DFT results

Formula & Space group & System & Theory & Remark & Result & measured \\
\hline
tetragonal SnSiO4 & I4_1md, #109 & - & MACE-MPA-0 (machine-learned potential) & - & softest optical mode frequency at q = 0 (negative if unstable) -69.19 1/cm & - \\
orthorhombic Al4P3As & Amm2, #38 & - & GGA-PBE & without LO-TO splitting & highest-frequency Γ mode without LO–TO splitting 421 1/cm & - \\
cubic strontium titanate & Pm-3m, #221 & uniaxially strained by +1% along [111] & SevenNet-l3i5 (machine-learned potential) & - & V/N 12.3 Å^3/atom & unstrained SrTiO3 (Pm-3m): volume 11.85 Å³/atom (diffraction) \\
monoclinic Mo4Se3Te5 & Pm, #6 & biaxially strained by -2% in the (001) plane & PBE+D3(BJ) & - & d_max from Te to its first coordination shell 2.788 Å; out-of-plane strain normal to (001) 2.587 % & - \\
CdZn5S3Se3 & Cm & - & PET-OMat-S (machine-learned potential) & - & V/N 22.8 Å^3/atom & - \\
NbW3Se5Te3 & Cm & +2% biaxial strain in the (100) plane & PBE+D3(BJ) & - & V/N 22.3 Å^3/atom & - \\
C15 Bi2K & - & - & revPBE & doubtful & density of states within about 0.2 eV of the Fermi energy 0.622 states/eV per atom & - \\
tetragonal Zr2SrCaO6 & P4/mmm, #123 & - & HSE06@PBE & - & computed band gap Eg 5.18 eV & - \\
tetragonal NbTaTiSi3 & I4mm, #107 & - & SevenNet-l3i5 (machine-learned potential) & without LO-TO splitting & highest-frequency Γ mode without LO–TO splitting 415 1/cm & - \\
monoclinic PtSnS2Se2 & P2/m, #10 & - & rev-vdW-DF2 & doubtful & effective mass of electrons 0.66 m₀ & - \\
monoclinic Sn2Cu3Sb2 & Cm, #8 & - & PET-OMat-S (machine-learned potential) & - & softest optical mode frequency at q = 0 (negative if unstable) 54.27 1/cm & - \\
Zn2SSe & P3m1 & -1.5% uniaxial strain along [11-20] & Stillinger-Weber (force field) & - & energy difference ΔE with respect to the unstrained lattice 1.335 meV atom⁻¹; uniaxial stress (+ tensile, − compressive) -1.369 GPa & - \\